Crystal, Symmetry, System, experiment, Theory, Volume [Å³ per atom]
LiSn, P2/m, -, volume 20.53 Å³/atom (diffraction), r²SCAN, 21
TaSe2 (tantalum(IV) selenide), R-3m, +3% biaxial strain in the (0001) plane, unstrained TaSe2 (P63/mmc): volume 21.75 Å³/atom (diffraction), optPBE-vdW, 25
CeCoGe3, I4mm, +1% uniaxial strain along [100], unstrained CeCoGe3 (I4mm): volume 18.34 Å³/atom (diffraction), HSE, 17
BaSr3O4, Pm-3m, -2% biaxial strain in the (001) plane, -, HSE, 18
Ge3C4, R3m, -, -, r²SCAN, 12
ordered Sc0.75Al0.25N, Cmmm, -, -, PET-OMat-S (machine-learned potential), 11
B4P3Sb, Amm2, +0.75% uniaxial strain along [100], -, PET-OMat-S (machine-learned potential), 13
Li2PbGeS3Se, Cm, -2% biaxial strain in the (010) plane, -, r²SCAN, 21
CSi4, R-3m, -, -, r²SCAN, 16
Mg3Hf4Zr2, P-1, at 4 GPa, -, HISS, 22
Cd7S3Te4, Imm2, -, -, MACE-MPA-0 (machine-learned potential), 32
K4CdAs2, R-3m, at 6 GPa, K4CdAs2 (R-3m) at ambient pressure: volume 38.42 Å³/atom (diffraction), GGA-PBEsol, 30